Simulation summary

Ga4Pb (space group I4/m), in the Al4Pb lattice by HSE06 => calculated band gap 0.00 eV
Ga2Se3 (space group I4_1md), ε_biax = +2.4% in the (001) plane, all other strains zero by PBEsol (remark: without LO-TO splitting) => highest-frequency Γ mode without LO–TO splitting 292 cm⁻¹
Zr3Rh2PdAl3 (space group P-62m) by LDA => atomic volume 16.7 Å³/atom
ZrWO4 (space group Cmmm) by OFR2 => atomic volume 12.1 Å³/atom
GaAl4BP6 (space group Cm) by PET-MAD-S 1.6 (machine-learned potential) (remark: without LO-TO splitting) => highest-frequency Γ mode without LO–TO splitting 643 cm⁻¹
Pb2Cd2SeTe3 (space group Pm) by PBEsol => hole eff. mass (directional harmonic avg.) 0.659 m0, arithmetic mean of the Voigt and Reuss shear moduli 12.34 GPa, isotropic Young's modulus in the Voigt–Reuss–Hill (VRH) scheme 33.13 GPa, polycrystalline Poisson's ratio ν (Hill average) 0.342, vL (polycrystal) 2.744 km s⁻¹, polycrystalline transverse sound velocity 1.344 km s⁻¹
Al2In (space group C2/m) by r²SCAN (remark: without LO-TO splitting) => highest-frequency Γ mode without LO–TO splitting 281 cm⁻¹
Pb4S2SeTe (space group P4mm), under uniaxial strain of +1.5% in the [100] direction by HISS+SOC (remark: doubtful: the k-points may have missed a band edge, or a crossing of bands) => calculated direct band gap 0.459 eV
Hf2W2CN2 (space group Imm2) by MACE-MPA-0 (machine-learned potential) => arithmetic mean of the Voigt and Reuss shear moduli 116.9 GPa, isotropic Young's modulus in the Voigt–Reuss–Hill (VRH) scheme 306.7 GPa, polycrystalline Poisson's ratio ν (Hill average) 0.311, vL (polycrystal) 5.373 km s⁻¹, polycrystalline transverse sound velocity 2.812 km s⁻¹, θD from the mean sound velocity 406.0 K
Sr2Cd4AlInSi2 (space group C2) by HSE06 => atomic volume 24.1 Å³/atom
Rb2CdBr4 (space group I4/mmm), in the Rb2CrBr4 lattice by r²SCAN => calculated direct band gap 3.391 eV
Ba2CdCaSe4 (space group P2/m), in the Ba2SrCaSe4 lattice by HSE06 => calculated direct band gap 2.059 eV
V4MoAl (space group P4/mmm), 2 GPa by PBEsol (remark: without LO-TO splitting) => highest-frequency Γ mode without LO–TO splitting 355 cm⁻¹
FeTaF6 (space group Fm-3m), under uniaxial strain of +1% in the [001] direction by CHGNet 0.3.0 (machine-learned potential) => minimum optical phonon frequency ω_min at the Γ point (imaginary modes negative) -59.94 cm⁻¹
Ba2Pb2P2O (space group I4/mmm) by MACE-MPA-0 (machine-learned potential) => atomic volume 28.4 Å³/atom
Mg2ZnO3 (space group P4/nmm), uniaxial [100] strain of +3%, laterally clamped by vdW-DF2 => elastic strain energy 7.566 meV per atom, uniaxial stress (tension positive) 7.971 GPa
Rb2CaI3Cl (space group Immm) by PBEsol (remark: doubtful) => hole eff. mass (directional harmonic avg.) 1.387 m0
Cd3In2GaAs3S3 (space group Cm) by AM05 => calculated band gap 0.24 eV
Li4CuBr5 (space group R3m) by PBEsol => calculated band gap 1.59 eV
Ba2ZrSnO6 (space group Fm-3m) by r²SCAN => atomic volume 14.5 Å³/atom
RbK2I3 (space group P-3m1) by mBEEF => effective mass of electrons 0.38 m0
delafossite CuInO2 (space group R-3m) by PBEsol+D3 => atomic volume 13.6 Å³/atom; vs experiment: volume 13.60 Å³/atom (diffraction)
GaSi3C3N (space group Pm) by HSE06 => calculated band gap 3.60 eV
Y2S (space group P63mc) by rMS-RPBEl => electronic density of states near the Fermi level (within about 0.2 eV) 0.829 states/eV per atom